DFT results

ordered Ga0.5Al0.5Sb(100) surface [Pmn21], thickness t = 17.3 Å / rev-vdW-DF2 / conduction band minimum below the vacuum level 4.09 eV
SO3 [P21/c] / GW (G₀W₀@r²SCAN) / computed max. energy gap near EF 9.200 eV / computed energy of the lowest unoccupied state relative to the highest occupied state 9.200 eV
B20 PtAl, Mg substitutional on Al, 1-in-16 replacement / DFT-r2SCAN / unit-cell parameter a 4.888 angstrom / average of the 7 shortest interatomic distances from the doping site 2.674 angstrom / per-atom volume change ΔV/V0 0.621 %
Mn3V2PtC2 [Cm] / AM05 (remark: doubtful: it includes the strain energy of another functional's geometry) / formation energy from the elements -0.23 eV/atom
ThSi2-type YSi2 [I41/amd], Ce substituting for Y, 1 in 10 / DFT-PBEsol / average DOS within approximately ±0.4 eV of the Fermi level 0.587 states/eV per atom
Sc5CN4 [I4/m], (001) surface, 6.7 Å film / DFT-PBEsol / computed band gap 0.00 eV
LaZrCo10 [Pmmm], neutral Co vacancy (site 1 of 5), supercell size: 24 atoms / DFT-PBEsol / average nearest-neighbor outward relaxation at the defect site -0.086 angstrom / maximum change in position of a host atom 0.098 angstrom
Y6Zn5Sn [Immm] / SevenNet-l3i5 (machine-learned potential) / formation energy from the elements -0.45 eV/atom
NiAu4Cu5(110) surface [P4/mmm], thickness t = 6.2 Å / DFT-HSE06 / computed band gap 0.00 eV
MgBeSnPbP4 [I-4] / DFT (LDA) (remark: doubtful: it includes the strain energy of another functional's geometry) / E_mix (ref. MgBeSn2P4 and MgBePb2P4, both I-4) 5.939 meV atom⁻¹
V3CrAl5 [Imm2] / DFT-PBEsol / magnetization M 0.09 Bohr magnetons per atom
ordered Sc0.5In0.25Al0.25N [P4/mmm], neutral Sc antisite on the Al site, supercell size: 32 atoms / DFT-PBEsol / computed max. energy gap near EF 0.675 eV / computed energy of the lowest unoccupied state relative to the highest occupied state 0.675 eV
CuPSe(001) surface [Pnma], thickness t = 8.0 Å / DFT-HSE06 (remark: doubtful: it includes the strain energy of another functional's geometry) / surface energy per unit area 1.11 J m⁻²
FeCo4Ni8 [C2/m] / DFT-r2SCAN / formation energy from the elements -0.03 eV/atom
Ti2PdCu2 [P4/nmm] / GAM / average DOS within approximately ±0.4 eV of the Fermi level 0.656 states/eV per atom
PbSbO2I [Cmcm] / MS0 / me* 0.36 m_e
Y2Pt2Bi [P4/mbm], Lu substituting for Y, 1 in 12 / DFT-PBEsol (remark: doubtful) / average DOS within approximately ±0.4 eV of the Fermi level 0.412 states/eV per atom
ordered Cd0.375Zn0.625S0.625Se0.375 [Pm], Hg substitutional on Zn (site 3 of 5), 1-in-10 replacement / PBE0-1/3 / computed max. energy gap near EF 3.225 eV / computed energy of the lowest unoccupied state relative to the highest occupied state 3.225 eV
barium metaniobate [Pbam], Re substitutional on Nb, 1-in-8 replacement / r²SCAN+rVV10 / total spin magnetic moment of the cell 2 μ_B
Zr2CuP [Amm2], Pd substitutional on Cu, 1-in-7 replacement / HISS / average DOS within approximately ±0.4 eV of the Fermi level 0.424 states/eV per atom
orthorhombic beryllium silicon nitride, S substitutional on N (site 2 of 2), 1-in-32 replacement / DFT-PBEsol (remark: doubtful: the cell isn't fully relaxed) / energy of substitution 5.16 eV
tin selenide [P21/m], 2D slab, 2 layers thick / DFT-r2SCAN (remark: doubtful: the cells may differ in a second way, such as a distortion that only some of them made, so their differences needn't come from the stated change) / VBM depth below vacuum 4.61 eV; vs observed: SnSe (orthorhombic (GeS-type, Pnma)): ionisation energy = 4.92 eV ((100) face, XPS secondary cut-off)
Fe2PdPtTe8 [C2/m] / SevenNet-0 (machine-learned potential) / formation energy from the elements -0.30 eV/atom
La4N2O, film with its surfaces parallel to the (11-20) planes, slab thickness of about 9 Å, surface indexed in the ordered cell / DFT-HSE06 / average DOS within approximately ±0.2 eV of the Fermi level 0.374 states/eV per atom
Ti2TaAlIr4Co8 [Fmm2] / MACE-MPA-0 (machine-learned potential) / formation energy from the elements -0.38 eV/atom
Sc2Ni2In(100) surface [P4/mbm], thickness t = 10.6 Å / DFT-r2SCAN / work function 3.27 eV
Hf2VPt(110) surface [P4/mmm], thickness t = 9.2 Å / BLYP (remark: doubtful: it includes the strain energy of another functional's geometry) / surface energy per unit area 1.46 J m⁻²
Sr3ScFe2O9 [P-3m1] / DFT-r2SCAN (remark: doubtful) / spin polarization near EF 66.79 %
LaAg2Zn [R-3m] / DFT (LDA) / computed band gap 0.00 eV
Ag4CuZn5(101) surface [P4/mmm], thickness t = 11.5 Å / DFT-HSE06 (remark: doubtful: it includes the strain energy of another functional's geometry) / surface energy per unit area 1.05 J m⁻²
MgY2Rh4P3 [C222], Sb substitutional on P (8-fold site), 1-in-9 replacement / AM05 / average DOS within approximately ±0.4 eV of the Fermi level 0.475 states/eV per atom
SrCu3(11-20) surface [R-3m], thickness t = 8.3 Å / DFT-HSE06 / computed band gap 0.00 eV